| formula | symmetry | case | functional | result | observed |
|---|---|---|---|---|---|
| zinc tin nitride (ZnSnN2) | P-4m2 | - | HSE | calculated band gap 1.11 eV | - |
| K5CuO4 | C2/c | - | r2SCAN+U | volume 19.7 Å³ per atom | - |
| Sn2HgCu5Te4Se4 | P-42m | - | r²SCAN | enthalpy of formation -0.24 eV/atom | - |
| tungsten phosphide (WP) | P42mc | - | the bands' velocities (r2SCAN, with PBEsol's spin-orbit correction) | unscreened plasma frequency (r2SCAN, spin-orbit corrected where applicable) 4.28 eV | - |
| Ag2NdGe2(112) slab | I4/mmm | - | r²SCAN | vacuum work function 4.21 eV | - |
| magnesium gallate (MgGa2O4) | R3m | temperature: 300 | Boltzmann equation in PET-MAD, on a structure that the potential relaxed and DFT didn't | isotropic average of the lattice thermal conductivity κl at 300 K from MLP-based BTE calculations 17.51 W m-1 K-1; average lattice thermal conductivity without isotope scattering at 300 K from the Boltzmann transport equation with a machine-learned interatomic potential 17.70 W m-1 K-1; average phonon linewidth-to-frequency ratio at 300 K from the Boltzmann transport equation with a machine-learned interatomic potential 1.40 %; relative coherence contribution to the lattice thermal conductivity at 300 K (BTE, machine-learned potential) 4.00 %; relative weight of the four-phonon channel in the scattering of phonons that carry heat, from MLIP-based Boltzmann transport at 300 K 5.0 %; MFP below which phonons contribute 50% of κ_lat at 300 K (ML potential, BTE) 118.6 nm | MgGa2O4 (spinel, Fd-3m): thermal conductivity 16.26 W/(m K) (single crystal, 298 K) |
| D019 SnFe3 | - | - | r²SCAN | largest atomic magnetic moment 2.78 μB; saturation magnetization 1.64 T; magnitude of the spin polarisation P at the Fermi energy 32 %; ferromagnetic stabilization energy relative to the lowest competing magnetic order 49 meV per magnetic atom | ordered moment 2.27 μB (D0_19, for Fe, 77 K), saturation magnetisation 1.48 T (300 K) |
| AlTi2C | R-3m | - | r²SCAN | B0 142 GPa | AlTi2C (P63/mmc): bulk modulus 144 GPa (polycrystal, ultrasonic speeds of sound) |